Computed values

At the HSE06@PBE level, the AlBN$_2$(010) surface (Cm) (6.8 Å slab) shows a theoretical direct band gap of 3.098 eV. At the SevenNet-l3i5+D3(BJ) (machine-learned potential) level, ScAlIn$_2$O$_6$ (R3) shows a modulus of rigidity (Hill average) of 74.18 GPa, a VRH-averaged elastic modulus E of 195.3 GPa, a largest normal-mode wavenumber at the simulation cell's Brillouin-zone center of 635.8 cm⁻¹, a ΔH$_{mix}$ relative to ScInO$_3$ (R32) and AlInO$_3$ (R32) of -1.409 meV atom⁻¹, a Poisson's ratio (Voigt–Reuss–Hill average) of 0.316 and an isotropic aggregate V$_P$ of 6.925 km s⁻¹. As measured, GaP0.8As0.2 (alloy, F-43m) has a smallest direct gap of 2.44 eV (polycrystal, 1e+17 carriers per cm³, 300 K, electroreflectance). At the PBEsol level, the (11-20) surface of Ga5P4As (R3m) (5.8 Å film) shows a theoretical direct band gap of 0.490 eV. When bulk CuBiSCl2 (orthorhombic Cmcm) is measured, the band gap is 1.25 eV (powder, UV-vis-NIR diffuse reflectance). At the PBEsol+D3 level, the (100) surface of CuBiSCl2 (Cmcm) (8.0 Å film) shows a theoretical direct band gap of 0.978 eV. At the PBEsol level, Ti3MoCN3 (Amm2) shows an a-axis lattice constant of 2.992 Å, a unit-cell edge length b of 6.004 Å and a unit cell dimension c of 8.519 Å. According to SevenNet-l3i5+D3(BJ) (machine-learned potential), ordered WS$_{0.5}$Se$_{1.5}$ (P2/m) has a cell volume per atom of 19.3 Å^3/atom. At the MACE-MPA-0 (machine-learned potential) level, a neutral nitrogen monovacancy (V$_{\mathrm{N}}$) (site 2 of 8) in ordered In$_{0.375}$Al$_{0.625}$N (P3m1) (48-atom simulation cell, with respect to the elemental phases) shows a defect formation enthalpy ΔH$_f$ of -0.14 eV. According to EAM (force field), the (11-20) surface of hcp Ru (P63/mmc) (6.8 Å film) has a γ$_{surf}$ of 3.16 J m⁻². According to PBE0, substitutional nitrogen on the oxygen site (N$_{\mathrm{O}}$) (site 5 of 6) in ordered Zr$_{0.5}$Ti$_{0.5}$SiO$_4$ (Pm) (6.25% N doping) has a theoretical energy of the lowest unoccupied state relative to the highest occupied state of 3.820 eV, a M$_{tot}$ per cell of 1 Bohr magnetons and a maximum local spin moment of 0.552 Bohr magnetons. At the LDA level, an atomically thin sheet of silver nitrite (Imm2) (3 layers thick) shows an energy of cleavage of 0.47 J m⁻². At the PBEsol level, the (010) surface of CdV2O6 (C2/m) (7.2 Å film) shows an EA of 4.75 eV. At the RPBE level, ZrTa$_2$Au (Ama2) shows a theoretical band-gap energy of 0.00 eV.